At the PBEsol level, a 2D sheet of InBr3 shows an ionisation energy of 7.3 eV.
At the HSE06 level, the (010) surface of Na2S [Pnma, #62] (thickness t = 4.3 Å) shows an electron affinity (EA) of 1.4 eV.
At the MACE-MPA-0+D3(BJ) (machine-learned potential) level, the (001) surface of MoW2Si6 [C222, #21] (thickness t = 13.2 Å) shows a γ_surf of 2.6 J/m².
According to SevenNet-l3i5 (machine-learned potential), scheelite-type ReAgO4 has a formation energy from the elements of -1.2 eV per atom. As measured, it has a formation enthalpy of -736.38 kJ/mol, or -1.272 eV/atom.
According to GLLB-SC, delta-GaSe has a hole effective mass (harmonic mean over directions) of 0.269 m_e. Experiment gives GaSe (P63mc) a hole mass of 1.17 m_e (film, 3 layers, in the basal plane, room-temperature ARPES).
At the PBEsol level, the (10-10) surface of MoTiN2 [P-3m1, #164] (thickness t = 9.8 Å) shows a ⟨d_NN⟩ of 2.076 Å, a separation of the film's two opposite outermost atomic planes of 8.598 Å and a separation of the closest pair of atoms of 1.969 Å.
At the r²SCAN level, yttrium at the barium position (Y(Ba)) in ThCr2Si2-type Pd2BaAs2 (substitution level 1/5) shows a lattice constant a of 4.486 Å, a lattice parameter c of 10.28 Å, an average distance from the dopant site to its 18 nearest neighbors of 3.387 Å and a volume change per atom of -2.842 %.
At the PW91 level, CsCl-type TiFe shows a density of states within about 0.4 eV of the Fermi energy of 0.373 states/eV per atom.
According to PBEsol, the (100) surface of Ti2LaKO6 [I-42m, #121] (thickness t = 8.2 Å) has an ionisation energy of 6.1 eV.
At the PBE level, silicon at the aluminum position (Si(Al)) (4-fold site) in Al2NP [R3m, #160] (with 7.14% silicon) shows a lattice constant a of 3.473 Å, a lattice parameter c of 17.44 Å, a d_avg (doped site to nearest atom) of 1.809 Å and a volume change per atom of -0.702 %.
At the PBE0@PBE level, the (10-10) surface of bromellite (BeO) (thickness t = 9.3 Å) shows an ionisation energy of 8.8 eV.
At the LDA level, the (100) surface of GaIn2As3 [Imm2, #44] (thickness t = 8.4 Å) shows an ionisation energy of 5.0 eV.
According to LDA, the (010) surface of Ga3In3Sb2As4 [Cm, #8] (thickness t = 19.2 Å) has an ionisation energy of 4.6 eV.
At the PBEsol+U level, the (100) surface of VAlO4 [I-4m2, #119] (thickness t = 7.4 Å) shows an ionisation energy of 8.0 eV.
At the mBJ level, phosphorus at the germanium position (P(Ge)) in ordered Ge0.125Si0.875 [Pm, #6] (substitution level 1/4) shows a theoretical largest E_g near the Fermi energy of 0.982 eV and a theoretical occupied-unoccupied gap of 0.000 eV.
According to AM05, the (111) surface of Cu2O [Pn-3m, #224] (thickness t = 4.9 Å) has a γ_surf of 1.0 J/m².
According to r²SCAN, a neutral missing arsenic atom (v(As)) (next to 1 Ga and 3 In) in CuPt-ordered In0.5Ga0.5As (28-atom supercell) has a mean radial displacement of the defect's first coordination shell (positive outward) of -0.238 Å and a maximum host-atom displacement Δr_max of 0.498 Å.
According to PBEsol, the (110) surface of rocksalt TiC (thickness t = 6.1 Å) has a ⟨d_NN⟩ of 2.023 Å, a separation of the film's two opposite outermost atomic planes of 4.436 Å and a separation of the closest pair of atoms of 2.002 Å.
At the LDA level, a sheet of HfTe2 [P-3m1] (2 layers) shows a work function φ of 5.0 eV.
According to r2SCAN+D3(BJ), a 2D sheet of tetradymite (Bi2Te2S) [R-3m, #166] (layer count 2) has an ionisation energy of 5.4 eV.
According to PBEsol, neutral antisite arsenic on the copper sublattice (As(Cu)) (next to 4 As and 8 Cu) in ordered Cu3P0.5As0.5 [P4/mmm, #123] (32-atom cell, chemical potentials of the pure elements) has a formation energy E_f of 1.3 eV.
At the r2SCAN+D3(BJ) level, chalcopyrite ZnGeP2 [I-42d, #122] shows a static relative permittivity of 12. Experiment gives it a static permittivity of 11.48 (chalcopyrite).
At the PBE level, the (010) surface of Li2GaAlO4 [C2/m] (4.3 Å film) (remark: doubtful: it includes the strain energy of another functional's geometry) shows a γ_surf of 1.8 J/m².
According to LDA, the (11-20) surface of CaSr2F6 [P-3m1, #164] (thickness t = 7.9 Å) has an ionisation energy of 6.9 eV.